First-principles data

Task: estimate the PBEsol result for cubic indium(III) phosphide (space group F-43m) (remark: doubtful).
Answer: ⟨ε∞⟩ 12.82 and isotropically averaged refractive index n(λ → ∞) 3.581
In the lab, InP (F-43m) shows an electronic permittivity of 9.61 and a refractive index of 3.5 (at 632 nm, 298 K).